First-principles data

LDA predicts that Mg$_{6}$SeS$_{2}$Te$_{3}$ (P$\bar{6}$2m) (remark: doubtful: it includes the strain energy of another functional's geometry) has a formation energy of -1.07 eV/atom. PBEsol predicts that a neutral Ga vacancy (7-fold site) in Ru3Ga4 (P-1) (35-atom cell) has a density of states within about 0.4 eV of the Fermi level of 0.732 states/eV per atom. HSE06 gives MgCdAsCl(11$\bar{2}$0) (P3m1) (thickness t = 4.4 Å) an ionization potential of 5.85 eV. r2SCAN predicts that Ta substituting for Mo (next to 8 Mo, 5 Nb and 1 Ti) in TiNb2Mo5 (Cm) (under -2.4% of biaxial strain in the (001) plane (on the ordered crystal's own axes), 20% Ta) has a density of states within about 0.4 eV of the Fermi level of 0.756 states/eV per atom. r2SCAN predicts that beta-tin(IV) nitride has a volume of 16.6 Å³/atom. r2SCAN+D3(BJ) gives Ta substituting for Nb in NbWSe3Te (P3m1) (1 in 4) (remark: doubtful: the cells may differ in a second way, such as a distortion that only some of them made, so their differences needn't come from the stated change) a density of states within about 0.4 eV of the Fermi level of 0.419 states/eV per atom. PBE gives an O$_\text{N}$ center in TaNbCN (P3m1) (site fraction 1/9) a density of states within about 0.4 eV of the Fermi level of 0.459 states/eV per atom. PBE predicts that Pt$_{2}$Pd$_{3}$(001) (Immm) (thickness t = 20.9 Å) has a density of states within about 0.2 eV of the Fermi level of 2.071 states/eV per atom. MACE-MPA-0 (machine-learned potential) gives PtPd5Si3 (Amm2) a volume of 14.6 Å³/atom. PBE gives Si$_{4}$Ge$_{3}$C (P$\bar{4}$3m) a density of states within about 0.4 eV of the Fermi level of 0.082 states/eV per atom. PBE predicts that bismuth sulfide iodide(010) (Pnma) (thickness t = 4.2 Å) has a mean distance to the nearest neighbour of 2.766 Å, a distance between the film's outermost nuclei of 3.597 Å and a shortest distance between two atoms of 2.550 Å. rev-vdW-DF2 predicts that an As$_\text{Se}$ center (site 3 of 6) in NbWSSe$_{3}$ (P3m1) (dopant: As, 4.17%) has a density of states within about 0.4 eV of the Fermi level of 0.509 states/eV per atom. PBE predicts that a V$_\text{N}$ (q = 0) center in niobium mononitride (I4$_{1}$md) (36 atoms/cell) (remark: doubtful) has a net spin moment of the cell of 0.113 μB and a largest spin moment on one atom of 0.009 μB. RPBE+D3 gives an ultrathin sheet of tin(IV) selenide an ionization potential of 5.98 eV. PBEsol predicts that AlPO4 (I-4) has a volume of 15.6 Å³/atom. In experiments on AlPO4 (P3121), the volume is 12.89 Å³/atom (diffraction). PBEsol gives the (11-20) surface of CuPt-ordered GaAlAs2 (R3m) (10.0 Å film) an electron affinity of 4.46 eV. PET-MAD-S 1.6 (machine-learned potential) gives BeSnAs2 (R3m) a formation energy of -0.18 eV/atom. r2SCAN+rVV10 gives the (111) surface of W (Im-3m) (22.8 Å film) a density of states within about 0.2 eV of the Fermi level of 0.402 states/eV per atom. HSE06 predicts that GaAl$_{4}$P$_{5}$(11$\bar{2}$0) (R3m) (thickness t = 5.8 Å) has a calculated band gap of 1.14 eV. PBE gives GaAl$_{2}$As$_{3}$(100) (I$\bar{4}$m2) (thickness t = 6.1 Å) a surface energy of 0.71 J/m2. r2SCAN gives TiNbSi$_{4}$(110) (F222) (thickness t = 8.3 Å) a surface energy of 2.49 J/m2. HSEsol predicts that an ultrathin sheet of CdNiCl$_{4}$ (C2/m) (layer number N = 1) has a largest spin moment on one atom of 1.692 μB. PET-OMat-S (machine-learned potential) gives PtNiGeSi (P4mm) a volume of 14.1 Å³/atom. PET-OMAD-S (machine-learned potential) predicts that a sheet of Sc4Se2Te3S has an energy of mixing from Sc2SeTe2 and Sc2SeS2 as such sheets of 28.12 meV/atom.